First-principles data

Within DFT-PBEsol, MgCd2Mn3Te6 in P4/mmm (at 2 GPa) is found to have a cell volume per atom of 23.9 Å3/atom.
Bi2Ga2Al2O9 in Pbam was studied in DFT-PBEsol, where its cell volume per atom equals 12.4 Å3/atom.
Within DFT-PBE, NbTaV2O8 in Pmmm is found to have a cell volume per atom of 11.2 Å3/atom.
Within DFT-PBEsol, antiperovskite Fe3NiN is found to have a cell volume per atom of 10.4 Å3/atom.
Within WC, NaAg4Br5 in C2/m (+1.6% (001) biaxial strain) is found to have a cell volume per atom of 23.4 Å3/atom.
Ag4PdCuSn2 in Pm was studied in DFT-PBEsol, where its cell volume per atom equals 17.0 Å3/atom.
ZrSi2O6 in C222 was studied in rigid-ion Morse (force field), where its cell volume per atom equals 17.7 Å3/atom.
Within MACE-MPA-0 (machine-learned potential), Pb2HfGeN4 in Cm (uniaxial strain ∥ [100]: +3%) is found to have a cell volume per atom of 17.2 Å3/atom.
Within SevenNet-0 (machine-learned potential), NaPO3 in R-3c (-1.5% biaxial strain in the (0001) plane) is found to have a cell volume per atom of 14.4 Å3/atom. In experiments on unstrained NaPO3 (P21/c), the volume is 13.12 Å³/atom (diffraction).
Within PET-OMat-S (machine-learned potential), 2H-copper indium oxide is found to have a cell volume per atom of 14.2 Å3/atom. When CuInO2 (R-3m) is measured, the volume is 13.60 Å³/atom (diffraction).
Within DFT (r2SCAN), BaPd2P2 in P4/mmm is found to have a cell volume per atom of 20.9 Å3/atom.
Within DFT-PBEsol, ScInYGaN4 in P2/m (uniaxial strain ∥ [100]: +1.6%) is found to have a cell volume per atom of 12.2 Å3/atom.
Within GFN1-xTB (tight binding), Ga2Al2SbAs3 in Amm2 is found to have a cell volume per atom of 23.9 Å3/atom.
MgZnO2 in P3m1 was studied in rigid-ion Morse (force field), where its cell volume per atom equals 9.3 Å3/atom.
Cu2InAlO4 in P-3m1 was studied in rSCAN, where its cell volume per atom equals 11.7 Å3/atom.
CdSnZnO3 in P4mm was studied in PBE+D3(BJ), where its cell volume per atom equals 14.2 Å3/atom.